DFT results

Q: What does DFT-r2SCAN give for Ta15Ru (Pm-3m) (at 5 GPa)?
A: The average volume per atom is 17 Å³/atom.

Q: What does DFT-PBEsol give for Ag3Cu3La2Sr (P-62m) (-1.6% [11-20] uniaxial strain)?
A: The average volume per atom is 22 Å³/atom.

Task: estimate the DFT-PBEsol result for Zr5Ru4Co (P4/mmm) (at 12 GPa).
Answer: average volume per atom 16 Å³/atom

Task: estimate the DFT-PBEsol result for SnZr3HfO10 (R3m).
Answer: average volume per atom 11 Å³/atom

Task: estimate the DFT-PBEsol result for TaVNi4 (Pmmn).
Answer: average volume per atom 12 Å³/atom

Task: estimate the r2SCAN+rVV10 result for MnSe (P-3m1) (-1% biaxial strain in the (0001) plane).
Answer: average volume per atom 24 Å³/atom
In experiments on unstrained MnSe (P63mc), the volume is 24.70 Å³/atom (diffraction).

Q: What does DFT-PBEsol give for Cu3Pt6WMo2 (Cmmm) (biaxial ε_∥ = +2%, (001) plane)?
A: The average volume per atom is 14 Å³/atom.

Task: estimate the DFT-PBEsol result for ZnBaSi (P63/mmc) (biaxial ε_∥ = +1.2%, (10-10) plane).
Answer: average volume per atom 26 Å³/atom
As measured, unstrained ZnBaSi (P63/mmc) has a volume of 26.90 Å³/atom (diffraction).